Simulation summary

We ran HSE06@PBE on tetragonal CaAl2ZrO6 (space group P4/mmm) and found that its calculated smallest direct gap is 4.390 eV.

When cubic zirconium dioxide (under 5 GPa pressure) is calculated with HSE06@PBE, the calculated smallest direct gap is 5.686 eV. In experiments on ZrO2 (monoclinic, P21/c) at ambient pressure, the smallest direct gap is 5.3 eV (electron energy loss spectroscopy).

We ran LDA on monoclinic W4SSe7 (space group Pm) (+3.6% shear deformation between [010] and [001]) and found that its calculated smallest direct gap is 1.048 eV.

We ran HSE06@PBE on CaSnO3 (space group Pm-3m) (on the lattice of PbSnO3) and found that its calculated smallest direct gap is 3.378 eV.